Computed values

PBE run on MoNiCuAl (Pmmm) (remark: doubtful: the average over energy may be far from the value at the Fermi level itself, and can even change the other way) finished: density of states within about 0.4 eV of the Fermi level = 0.978 states/eV per atom
LDA run on VSSe, 2D sheet, parallel-stacked bilayer, Se on top of V finished: calculated band gap = 0.00 eV
PBEsol+D3 run on InGaTe2, 2D sheet finished: formation energy = -0.21 eV per atom
LDA run on carbon, 2D sheet, bilayer, parallel stacking, C above a hollow site finished: binding energy of the two layers = 0.150 J/m²
PBE run on fcc palladium finished: Drude plasma energy (mean over directions) = 7.039 eV, resistivity times mean free path, ρλ (mean over directions) = 4.342 10⁻¹⁶ Ω m²; vs measured: plasma energy = 5.46 eV (Drude fit by eye to infrared optical constants)
WC run on HfZrMo2N4 (P-6m2), 1 + 1 superlattice (remark: doubtful: it includes the strain energy of another functional's geometry) finished: formation energy = -1.09 eV per atom
LDA run on Ta2NbN3 (P-6) finished: density of states within about 0.4 eV of the Fermi level = 0.122 states/eV per atom
r2SCAN run on NaAgSe (P4/mmm), 2 + 2 superlattice finished: electron effective mass = 0.11 electron masses